Task: estimate the PET-OMAD-S (machine-learned potential) result for a (100)-oriented Ag3Al surface (No. 139) (6.0 Å thick layer).
Answer: surface energy 1.22 J/m2

Q: What does HSE06 hybrid DFT give for a neutral vacancy on the Sn sublattice (VSn) in HfSnTe4 (No. 82) ((001)-oriented, in-plane biaxial strain of -1.2%, supercell size 30 atoms)?
A: The theoretical widest gap near the Fermi level is 0.871 eV and the theoretical gap between filled and empty levels is 0.871 eV.

Task: estimate the DFT (PBEsol) result for WMoSi4 (Fddd).
Answer: density of states within about 0.4 eV of the Fermi level 0.125 states/eV per atom

Task: estimate the WC result for LiZn5 (No. 189) (remark: doubtful: it includes the strain energy of another functional's geometry).
Answer: energy of mixing from Li and Zn in the P63/mmc structure -120.7 meV/atom

Q: What does DFT (PBE) give for a (11-20)-oriented AsGaPTl surface (No. 156) (4.1 Å thick layer)?
A: The ionization potential is 5.42 eV.

Q: What does DFT-LDA give for HfCoNiSi2 (I-4m2)?
A: The magnetic moment is 0.00 μB/atom.

Q: What does r²SCAN+rVV10 give for a (010)-oriented GeHfO7Sc2 surface (No. 8) (8.8 Å thick layer)?
A: The ionization potential is 7.02 eV.

Task: estimate the DFT (PBEsol) result for a (010)-oriented AlInO3 surface (No. 9) (12.3 Å thick layer).
Answer: electron affinity 4.56 eV

Q: What does HSE06@PBE give for the (110) surface of rock-salt RbH (Fm-3m) (10.5 Å film)?
A: The ionization potential is 3.86 eV.

Task: estimate the DFT (PBE) result for Hf4Nb2Si8TaTi (No. 65).
Answer: volume 16.6 Å³/atom

Q: What does DFT (PBEsol) give for Ag substituting for Cd in wurtzite CdO (P63mc) (under -1% of biaxial strain in the (0001) plane, 5.56% Ag)?
A: The lattice constant a is 3.601 Å, the lattice constant c is 5.776 Å, the mean distance from the doped site to its 4 nearest neighbours is 2.207 Å and the change in volume per atom is -0.083 %.

Q: What does r2SCAN meta-GGA give for Co2MnPd (No. 99) (remark: doubtful: it includes the strain energy of another functional's geometry)?
A: The formation energy is -0.12 eV/atom.

Q: What does r2SCAN meta-GGA give for a Sr substitutional on Cs (SrCs) in CsO6Os2 (No. 141) (1 in every 4 substituted) (remark: doubtful: it includes the strain energy of another functional's geometry)?
A: The substitution energy is -1.84 eV.

Q: What does DFT-LDA give for SSe3W2 (No. 31)?
A: The theoretical band gap is 0.81 eV.

As measured, Fe (Im-3m) has a mean surface energy of 1.95 J/m² (in ultra high vacuum or helium).
Q: What does EAM (force field) give for a (001)-oriented bcc elemental iron surface (9.8 Å thick layer)?
A: The surface energy is 1.79 J/m2.

Q: What does r²SCAN+SOC give for Bi2Th (No. 129) (remark: doubtful)?
A: The density of states within about 0.2 eV of the Fermi level is 0.401 states/eV per atom.

Q: What does DFT (PBE) give for a 2D sheet of chromium silicon tritelluride (CrSiTe3)?
A: The largest spin moment on one atom is 3.080 μB.

Task: estimate the RPBE result for Fe6Ge2SiSn3 (No. 156).
Answer: magnetic moment 0.75 μB/atom

Task: estimate the DFT (PBEsol) result for Zr6FeS2 (P-62m).
Answer: theoretical band gap 0.00 eV

Task: estimate the DFT-LDA result for Na4MgTe2Cl2 (I4/mmm).
Answer: formation energy -1.25 eV/atom

Q: What does r2SCAN meta-GGA give for a (10-10)-oriented MoN2V surface (No. 164) (7.2 Å thick layer)?
A: The density of states within about 0.2 eV of the Fermi level is 0.633 states/eV per atom.

Q: What does WC give for a neutral La antisite on the Nb site (LaNb) (site 1 of 2) in LaNb2O8Y (No. 5) (relative to the pure elements, supercell of 24 atoms) (remark: doubtful: it includes the strain energy of another functional's geometry)?
A: The formation energy is 4.07 eV.

Q: What does MACE-MPA-0+D3(BJ) (machine-learned potential) give for the (010) surface of PbZnO2 (P21/m) (5.5 Å film)?
A: The surface energy is 0.67 J/m2.

Q: What does r2SCAN meta-GGA give for a neutral vacancy on the Se sublattice (VSe) in Li2Rb2SSe (No. 11) (relative to the pure elements, supercell of 24 atoms)?
A: The formation energy is 5.08 eV.

Task: estimate the PBE+D3(BJ) result for a (11-20)-oriented NaSbSeTe surface (No. 160) (6.3 Å thick layer) (remark: doubtful: it includes the strain energy of another functional's geometry).
Answer: surface energy 0.68 J/m2

Q: What does r2SCAN meta-GGA give for a film, in (110) orientation, of cobalt monoaluminide (CoAl) (ca. 8 Å thick, outermost aluminum exchanged for germanium)?
A: The work function is 4.92 eV.

Q: What does MACE-MPA-0 (machine-learned potential) give for a P substitutional on Te (PTe) (site 1 of 4) in Ge4SeSnTe4 (No. 8) (1 in every 12 substituted)?
A: The substitution energy is 0.74 eV.

Task: estimate the DFT-LDA result for a (010)-oriented Sr2PbO4-type dicadmium stannate surface (10.0 Å thick layer) (remark: doubtful: it includes the strain energy of another functional's geometry).
Answer: surface energy 1.14 J/m2

As measured, bulk LiCl (Fm-3m) has a band gap of 9.5 eV (approximate, exciton absorption not clearly separated, optical absorption).
Task: estimate the HSE06@PBE result for a (001)-oriented rock-salt lithium chloride surface (No. 225) (10.2 Å thick layer).
Answer: theoretical smallest direct gap 7.153 eV

Task: estimate the DFT (PBE) result for a (110)-oriented zinc-blende gallium(III) antimonide surface (No. 216) (8.8 Å thick layer).
Answer: surface energy 0.44 J/m2

When W (Im-3m) is measured, the volume is 15.85 Å³/atom (298 K, diffraction).
Q: What does EAM (force field) give for bcc wolfram?
A: The volume is 15.5 Å³/atom.

Q: What does PET-OMAD-S (machine-learned potential) give for HfS4Ti (No. 7)?
A: The shear modulus (Hill average) is 37.59 GPa, the Young's modulus (Hill average) is 97.13 GPa, the Poisson's ratio (Hill average) is 0.292, the longitudinal speed of sound in a polycrystal is 4.907 km/s, the transverse speed of sound in a polycrystal is 2.660 km/s and the elastic Debye temperature is 334.3 K.